ordered HfSn₀.₅Ge₀.₅O₄ (I4̄m2), applied [110]–[001] shear of +0.75%
functional: hybrid DFT (HSE06)
calculated electronic band gap: 5.00 eV

ordered CaHf₀.₅Zr₀.₅Sb₂ (P2/m)
functional: SCAN+rVV10
remark: doubtful: it includes the strain energy of another functional's geometry
E_f: -0.84 eV/atom

B₂Ni₃ (P4/mbm), at p = 6 GPa
functional: revTPSS
DOS within ~0.2 eV of EF: 0.620 states/eV per atom

AuIn₄LiSr₂ (Amm2)
functional: DFT (r2SCAN)
E_f: -0.53 eV/atom

FeRhPt (I4mm), +3.6% shear strain between [001] and [100]
functional: LDA (VWN)
remark: not the ground state
DOS within ~0.2 eV of EF: 1.354 states/eV per atom
average Fermi velocity: 3.415 10⁵ m/s
spin polarization P close to the Fermi level: 24.90 %
highest spin moment of any atom: 2.477 Bohr magnetons

In2PAs (Pm), +1.6% biaxial strain in the (001) plane
functional: PET-MAD-S 1.6 (machine-learned potential)
average volume per atom: 27.6 Å³/atom

Ga₄MnNi₅ (P4/mmm), at p = 10 GPa
functional: SOGGA
DOS within ~0.2 eV of EF: 0.506 states/eV per atom
spin polarization P close to the Fermi level: -8.07 %
highest spin moment of any atom: 3.271 Bohr magnetons

CoNi5 (C2/m), -2% biaxial strain in the (001) plane
functional: DFT (PBEsol)
largest Ni–ligand distance in the first coordination shell: 2.455 angstrom
out-of-plane strain normal to (001): 1.174 %

LuCrRh6 (P4/mmm)
functional: DFT-LDA
DOS within ~0.2 eV of EF: 0.820 states/eV per atom

PtSiZr (Pnma), uniaxial strain ε = -1% along [001]
functional: PET-OMat-S+D3(BJ) (machine-learned potential)
average volume per atom: 15.9 Å³/atom
experiment: unstrained PtSiZr (Pnma): volume 16.17 Å³/atom (295 K, diffraction)

O₅TaV (Pmc2₁), +3% (001) biaxial strain
functional: DFT (PBEsol)
effective mass of electrons: 1.47 m_e

WRh2 (I4/mmm)
functional: AM05
DOS within ~0.2 eV of EF: 0.704 states/eV per atom
average Fermi velocity: 5.692 10⁵ m/s